{"compound": "Nb4Mo3Rh", "space_group": "Pmmm", "system": "Hf(Nb) (next to 4 Mo and 4 Rh), 1-in-16 replacement", "method": "rev-vdW-DF2", "remark": "doubtful: it includes the strain energy of another functional's geometry", "substitution energy [eV]": -0.63}
{"compound": "Ga2Al2AsSb3", "space_group": "Cm", "system": "Al(Ga) (q = 0) (site 4 of 4), periodic cell with 48 atoms", "method": "HSE06 hybrid DFT", "calculated widest gap near the Fermi level [eV]": 0.239, "calculated gap between filled and empty levels [eV]": 0.239}
{"compound": "MgV2O5", "space_group": "Cmcm", "method": "DFT (PBEsol)", "largest spin moment on one atom [μB]": 0.739}
{"compound": "Hg2Zn2S3Se", "space_group": "Cm", "method": "HSE06 hybrid DFT", "lattice constant a [Å]": 15.01, "lattice constant b [Å]": 4.045, "lattice constant c [Å]": 7.036}
{"compound": "Ag3BrI2(010)", "space_group": "Imm2", "system": "t_film = 6.7 Å", "method": "HSEsol", "electron affinity [eV]": 3.52}
{"compound": "La2Ni3Si2(100)", "space_group": "C2/m", "system": "t_film = 9.5 Å", "method": "DFT-LDA", "density of states within about 0.2 eV of the Fermi level [states/eV per atom]": 0.693}
{"compound": "Hf6InGaN", "space_group": "P3m1", "method": "DFT (PBEsol)", "density of states within about 0.4 eV of the Fermi level [states/eV per atom]": 0.835, "energy of mixing from Hf6In2N and Hf6Ga2N in the P-3m1 structure [meV/atom]": 9.214, "highest zone-centre vibration of the computed cell [cm⁻¹]": 506.1}
{"compound": "TaMnTe2", "system": "free-standing 2D crystal", "method": "DFT (PBEsol)", "density of states within about 0.4 eV of the Fermi level [states/eV per atom]": 0.690, "spin polarisation near the Fermi level [%]": 13.36, "largest spin moment on one atom [μB]": 0.528}
{"compound": "Ge3Si2", "space_group": "C2/c", "system": "Ge(i) (q = 0), periodic cell with 50 atoms", "method": "PBE0", "calculated widest gap near the Fermi level [eV]": 0.861, "experiment": "Si0.4Ge0.6 (alloy, amorphous): optical gap 1.41 eV (film, hydrogenated alloy)"}
{"compound": "PtIn5", "space_group": "I4/mcm", "system": "(100) surface, 7.0 Å film", "method": "DFT (PBEsol)", "work function [eV]": 4.09}
{"compound": "Zr4TiN5", "space_group": "I4/m", "method": "DFT-LDA", "density of states within about 0.2 eV of the Fermi level [states/eV per atom]": 0.394}
{"compound": "Co3Cu(11-20)", "space_group": "R-3m", "system": "t_film = 6.1 Å", "method": "HSE06 hybrid DFT", "remark": "doubtful: the cells may be in different spin or electronic states, so their differences needn't come from the stated change", "net magnetic moment [μB/atom]": 1.46}
{"compound": "Hg2Zn3Te5", "space_group": "Cm", "method": "DFT (PBEsol)", "remark": "doubtful: the gap is so narrow that the bands may be inverted", "mean electron effective mass [m_e]": 0.03}
{"compound": "NbMoSe3Te", "space_group": "Imm2", "method": "PBEsol+DMFT", "largest lasting moment of a d shell in the paramagnet [μB]": 0.231, "largest instantaneous moment of a d shell [μB]": 1.778, "mass enhancement of the quasiparticles": 1.149}
{"compound": "HfTiSSe3", "space_group": "Pm", "system": "free-standing 2D crystal, N = 3 layers", "method": "HISS+SOC", "calculated smallest direct gap [eV]": 0.815}
{"compound": "Sn2CGe", "space_group": "Pmc2_1", "method": "PET-MAD-S 1.6 (machine-learned potential)", "volume [Å³/atom]": 21.7}
{"compound": "TaMoN", "space_group": "P4/nmm", "system": "vanadium at the tantalum position, 1-in-8 replacement", "method": "HSE06 hybrid DFT", "substitution energy [eV]": 0.55}
{"compound": "Ba3GeO", "space_group": "Pnma", "system": "(100) surface, 15.1 Å film", "method": "r2SCAN meta-GGA", "mean distance to the nearest neighbour [Å]": 2.784, "distance between the film's outermost nuclei [Å]": 14.18, "shortest distance between two atoms [Å]": 2.517}
{"compound": "wurtzite MgS", "method": "HSE06 hybrid DFT", "volume [Å³/atom]": 22.6, "experiment": "MgS (Fm-3m): volume 17.61 Å³/atom (diffraction)"}
{"compound": "In4Ga4Se7Te", "space_group": "P1", "system": "neutral In vacancy (site 2 of 4), 32-atom cell", "method": "r2SCAN+D3(BJ)", "mean outward shift of the defect site's first shell of neighbours [Å]": -0.029, "largest shift of a host atom [Å]": 0.745}
{"compound": "TiHf6Zr2", "space_group": "Amm2", "method": "PET-OMAD-S (machine-learned potential)", "formation energy [eV/atom]": 0.04}
{"compound": "SrSn4", "space_group": "Cmcm", "method": "r2SCAN meta-GGA", "lattice constant a [Å]": 4.555, "lattice constant b [Å]": 17.72, "lattice constant c [Å]": 7.197, "density [g/cm³]": 6.430, "mean distance to the nearest neighbour [Å]": 3.172, "shortest distance between two atoms [Å]": 2.904, "experiment": "a = 4.618, b = 17.372, c = 7.06 Å (293 K, diffraction, on the paper's own axes)"}
{"compound": "Y5Ge3", "space_group": "P6_3/mcm", "method": "HSE06 hybrid DFT", "density of states within about 0.4 eV of the Fermi level [states/eV per atom]": 0.419}
{"compound": "CsK3Hf4Te8", "space_group": "R3m", "method": "HISS", "volume [Å³/atom]": 31.8}
{"compound": "ZrTi2N4", "space_group": "Cmcm", "system": "C(N) (next to 2 Ti and 2 Zr), 1-in-24 replacement", "method": "HSE06 hybrid DFT", "remark": "doubtful: it includes the strain energy of another functional's geometry", "substitution energy [eV]": 4.41}
{"compound": "MnAlB", "space_group": "C2/m", "system": "Va(Al) (q = 0), relative to the pure elements, supercell of 36 atoms", "method": "DFT-LDA", "remark": "doubtful: it includes the strain energy of another functional's geometry", "formation energy [eV]": 2.65}
{"compound": "NbZnGa(100)", "space_group": "P4/nmm", "system": "t_film = 3.7 Å", "method": "r2SCAN+SOC", "work function [eV]": 4.23}
{"compound": "Ca2CoCuO4", "space_group": "Cmmm", "method": "PET-OMat-S (machine-learned potential)", "volume [Å³/atom]": 12.4}
{"compound": "MgAl2O4 spinel", "space_group": "Fd-3m", "system": "Pt(Mg), 1-in-8 replacement", "method": "DFT-LDA", "calculated widest gap near the Fermi level [eV]": 2.198, "calculated gap between filled and empty levels [eV]": 0.000}
{"compound": "WRh3(100)", "space_group": "Pmmn", "system": "t_film = 6.5 Å", "method": "r2SCAN+SOC", "work function [eV]": 5.14}
{"compound": "Ca2MgTe2S", "space_group": "Immm", "method": "SevenNet-0 (machine-learned potential)", "volume [Å³/atom]": 28.2}
{"compound": "Sc2Se2Te(100)", "space_group": "Immm", "system": "t_film = 7.8 Å", "method": "HSE06 hybrid DFT", "calculated smallest direct gap [eV]": 1.657}